DFT results

Calculations on a neutral P vacancy in NiAsP (space group Pca21) (24-atom cell) with GGA-PBE yield an average DOS within approximately ±0.4 eV of the Fermi level of 0.282 states/eV per atom. With TPSS, we obtain for substitutional Al on the Ge site in GeSb2Te4 (GST124) (space group R-3m) (substitution level 1/4) (remark: doubtful: it includes the strain energy of another functional's geometry) a substitutional energy of -0.7 eV. With LAK, we obtain for substitutional In on the Al site (next to 1 N) in GaAl3N3P (space group P3m1) (substitution level 1/12) an average DOS within approximately ±0.4 eV of the Fermi level of 0.051 states/eV per atom. Calculations on a neutral Ga-on-As antisite defect in GaAlPAs (space group Pmm2) (32-atom supercell) with rSCAN (remark: doubtful) yield a net spin magnetization integrated over the cell of 0.222 μB and a largest on-site spin moment of 0.048 μB. With SevenNet-0 (machine-learned potential), we obtain for a neutral N interstitial in TaNbP4 (space group Cm) (36-atom cell, μi = μi(pure element)) a formation energy of 1.4 eV. Calculations on the (11-20) surface plane of FePtNi (space group P3m1) (5.3 Å thick film) with GGA-PBEsol yield a computed band gap Eg of 0.0 eV. Calculations on the (11-20) surface plane of Si3CGe2 (space group P3m1) (7.3 Å thick film) with GGA-PBE yield an electron work function of 4.6 eV. Calculations on the (11-20) surface plane of CuInTe2 (copper indium telluride) (space group P3m1) (6.6 Å thick film) with GGA-PBE yield a computed band gap Eg of 0.5 eV. As measured, bulk CuInTe2 (chalcopyrite, I-42d) has a band gap of 0.95 eV (298 K). Calculations on the (100) surface plane of InGaAlAs3 (space group Imm2) (6.2 Å thick film) with HSE06@PBE yield a computed minimum direct band gap of 1.341 eV. Calculations on the (11-20) surface plane of Au3AgIn (space group P3m1) (9.2 Å thick film) with PBE+D3(BJ) (remark: doubtful: it includes the strain energy of another functional's geometry) yield a surface energy σ of 1.0 J/m2. Calculations on a neutral Fe-on-Bi antisite defect in alpha-bismuth ferrite (30-atom cell, μi = μi(pure element)) with GGA-PBE yield a formation energy of 1.0 eV. Calculations on hexagonal Pd2Ge (space group P-62m) with GGA-PBE yield an average DOS within approximately ±0.4 eV of the Fermi level of 0.246 states/eV per atom. Calculations on substitutional Si on the P site (4-fold site) in γ-triphosphorus pentanitride (substitution level 1/12) with r2SCAN+rVV10 (remark: doubtful: it includes the strain energy of another functional's geometry) yield a substitutional energy of 0.6 eV. Calculations on a neutral Sn vacancy defect (next to 4 Ge) in Sn2Ge5Si (space group P3m1) (32-atom cell, μi = μi(pure element)) with SevenNet-0 (machine-learned potential) yield a formation energy of 1.1 eV. Calculations on a nanosheet of Sb2SeTe2 with GGA-PBEsol (remark: doubtful) yield an electron affinity χ of 4.7 eV. Calculations on a nanosheet of VSn2SSe5 with GGA-PBEsol (remark: doubtful) yield an electron work function of 5.8 eV. With LDA, we obtain for Cs2TlInF6 (space group Fm-3m) a volume per atom of 19 Å3/atom. Calculations on the (11-20) surface of wurtzite CuCl (space group P63mc) (3.8 Å film) with PW91 yield an E_vac − E_VBM of 4.9 eV. Calculations on substitutional As on the Si site (site 2 of 2) in Ge3Si (space group P3m1) (substitution level 1/8) with PET-OMat-S (machine-learned potential) yield a substitutional energy of 0.2 eV. With LDA, we obtain for a neutral N vacancy defect (next to 2 Ta and 4 Ti) in Ti3Ta3C4N2 (space group P4mm) (48-atom supercell) an average DOS within approximately ±0.4 eV of the Fermi level of 0.359 states/eV per atom. Calculations on a neutral Se-on-Te antisite (site 5 of 5) in a sheet of Bi3Sb3Se4Te5 (30-atom cell) with LDA yield a computed widest DOS gap near the Fermi level EF of 0.599 eV and a computed occupied-unoccupied gap of 0.599 eV. Calculations on the (11-20) surface of CdHgTe2 (space group P3m1) (9.2 Å film) with rSCAN (remark: doubtful: it includes the strain energy of another functional's geometry) yield a surface energy σ of 0.2 J/m2. With GGA-PBEsol, we obtain for a neutral N vacancy defect (site 1 of 4) in GeSi2N4 (space group P21/m) (28-atom supercell) (remark: doubtful) a net spin magnetization integrated over the cell of 0.291 μB and a largest on-site spin moment of 0.069 μB. With GGA-PBE, we obtain for a nanosheet of SnGeTe2Se2 an electron work function of 5.1 eV. With GGA-PBE, we obtain for the (010) surface plane of MnP-type palladium monogermanide (space group Pnma) (7.1 Å thick film) an average DOS within approximately ±0.4 eV of the Fermi level of 0.436 states/eV per atom. With HSE06+D3(BJ), we obtain for substitutional Ge on the N site (next to 1 Ga and 3 In) in InGaAlN3 (space group P3m1) (substitution level 1/18) a computed occupied-unoccupied gap of 0.000 eV. Calculations on the (100) surface of HfSiS (space group P4/nmm) (8.8 Å film) with r²SCAN yield a computed band gap Eg of 0.0 eV. Experimentally, bulk HfSiS (PbFCl-type tetragonal, P4/nmm) has a band gap of 0 eV (metallic, no gap). With PBEsol+U, we obtain for Sr2ZrTiO6 (space group Fm-3m) a Γ-point frequency of the computational cell's topmost phonon branch of 844.8 cm-1. With GGA-PBEsol, we obtain for AlBAs2 (space group P-4m2) a mass per unit volume of 4.320 g/cm3, a mean NN distance of 2.215 angstrom, a mean nearest-neighbour (NN) distance of boron for a coordination number of 4 of 2.151 angstrom and a mean nearest-neighbour (NN) distance of aluminum for a coordination number of 4 of 2.407 angstrom. Calculations on a neutral Pb interstitial in MgPb3Se4 (space group R-3m) (32-atom cell) with r²SCAN yield a max. displacement of host atoms of 0.625 angstrom. Calculations on the (11-20) surface plane of AgAl (space group R-3m) (7.3 Å thick film) with GGA-PBEsol yield a surface energy σ of 1.0 J/m2. With CHGNet 0.3.0 (machine-learned potential), we obtain for the (100) surface plane of BaLaGaO4 (space group I4mm) (6.0 Å thick film) a surface energy σ of 0.8 J/m2.